Pd2AuCu3 (P4/mmm, no. 123) was studied in HSE, where its average DOS within approximately ±0.2 eV of the Fermi level equals 0.193 states/eV per atom.
PbO2 (I41/amd) was studied in MS1, where its average DOS within approximately ±0.4 eV of the Fermi level equals 0.642 states/eV per atom.
HP1-SiS2 was studied in DFT-LDA, where its cell volume per atom equals 21.5 Å³ per atom. In the lab, SiS2 (I-42d) shows a volume of 21.34 Å³/atom (diffraction).
ScCuSe2 (P-42_1m, no. 113) was studied in optB88-vdW, where its theoretical Eg^dir equals 0.841 eV.